Simulation summary

The (112) facet of ZrHfSb in I4/mmm was studied in r2SCAN, where its surface energy equals 1.33 J/m2.
In the lab, Sc2Si2O7 (C2/m) shows a thermal conductivity of 9.3 W/(m K) (polycrystal, 295 K, steady-state thermoreflectance). Within Boltzmann equation in r2SCAN, thortveitite (Sc2Si2O7) is found to have a share of the lattice thermal conductivity that is tunnelling between modes at 300 K by the Boltzmann equation in r2SCAN of 4.23 %, a ratio of the best direction's lattice thermal conductivity to the worst's at 300 K by the Boltzmann equation in r2SCAN of 1.24, a lattice thermal conductivity in its worst direction at 300 K by the Boltzmann equation in r2SCAN of 8.82 W/(m K), a mean width of the phonons, as a share of their frequency, at 300 K by the Boltzmann equation in r2SCAN of 1.73 %, a mean lattice thermal conductivity at 300 K by the Boltzmann equation in r2SCAN of 9.78 W/(m K) and a mean lattice thermal conductivity in r2SCAN at 300 K in grains of 20 nm of 4.28 W/(m K).
Sc3Se2S2 in C2/m was studied in r2SCAN+rVV10, where its volume equals 21.0 Å³/atom.
Within HSE06, Sb2O2Se in I4/mmm is found to have a calculated band gap of 0.59 eV.
Ga2Sr3O6 in I4/mmm was studied in AMSET without the carriers' screening of phonons (r2SCAN's bands fitted to HSE06's, with spin-orbit coupling), where its mobility of electrons at 900 K by AMSET equals 6 cm²/(V s), its peak power factor with electrons at 900 K by AMSET equals 2.0 μW/(cm K²), its Seebeck coefficient with 10¹⁹ electrons per cm³ at 900 K by AMSET equals -324 μV/K, its peak figure of merit with electrons at 900 K for an assumed lattice equals 0.15, its mobility of electrons at 900 K by AMSET along the second-best axis equals 8 cm²/(V s) and its rate at which polar phonons scatter electrons in the pure crystal at 900 K equals 600.7 per ps.
Within r2SCAN+rVV10, Sc2SeS2 in Fddd (temperature: 300) is found to have a lattice thermal conductivity along c at 300 K by the Boltzmann equation in r2SCAN of 5.46 W/(m K).
SnPtSe in P213 was studied in vdW-DF3-opt2, where its calculated least direct gap equals 0.70 eV.
Within r2SCAN, Ag2TeS3 in Cc is found to have a shear modulus of 12 GPa and a Young's modulus of 31 GPa.
chalcopyrite ZnGeP2 in I-42d was studied in r2SCAN+rVV10 with the gap of HSE06, with independent particles, where its film's extinction coefficient k at 193 nm equals 2.92 and its film's refractive index n at 193 nm equals 2.03.
In experiments on Co3Mo (P63/mmc), the formation enthalpy is -21.2 kJ/mol (298 K, solid-electrolyte emf data). Co3Mo in P-6m2 was studied in r2SCAN, where its formation energy equals 0.26 eV/atom.
Within r2SCAN+rVV10, BiScSe3 in Pnma is found to have a shear modulus of 20 GPa and a Young's modulus of 51 GPa.
CrZrO4 in I41/a was studied in r2SCAN+U (remark: the magnetic order is undecided), where its magnetic moment equals 0.33 μB/atom.